DFT results

Crystal, Symmetry, Theory, Remark, Result, expt.
L21 Ru₂VGe, -, B3LYP, -, unit-cell parameter a 6.047 angstrom, -
SiB₆, Pm-3m, DFT-HSE06, -, unit-cell parameter a 4.114 angstrom, a = 4.13 Å (diffraction)
CdI2-type ZrSe₂, -, BLYP, it relaxed far from the starting structure, unit-cell parameter a 3.893 angstrom; unit cell dimension c 11.303 angstrom, "a = 3.798, c = 6.192 Å (hexagonal)"
SrB₄O₇, Pmn2₁, revTPSS, -, unit-cell parameter a 10.740 angstrom; b lattice parameter 4.439 angstrom; unit cell dimension c 4.247 angstrom, "a = 10.724, b = 4.447, c = 4.239 Å (diffraction, on the paper's own axes)"